First-principles data

formula; space group; case; expt.; method; volume [Å³/atom]
HfSnTe4; No. 82; -; -; PET-OMAD-S (machine-learned potential); 35.8
GaAl2P2As; No. 156; (0001) in-plane biaxial strain of +2%; -; PET-MAD-S 1.6 (machine-learned potential); 21.9
WC-type molybdenum monocarbide; -; pressure: 15 GPa; -; CHGNet 0.3.0 (machine-learned potential); 10.1
rutile germania; -; (001) in-plane biaxial strain of -0.75%; unstrained GeO2 (P42/mnm): volume 9.20 Å³/atom (diffraction); rigid-ion Morse (force field); 9.3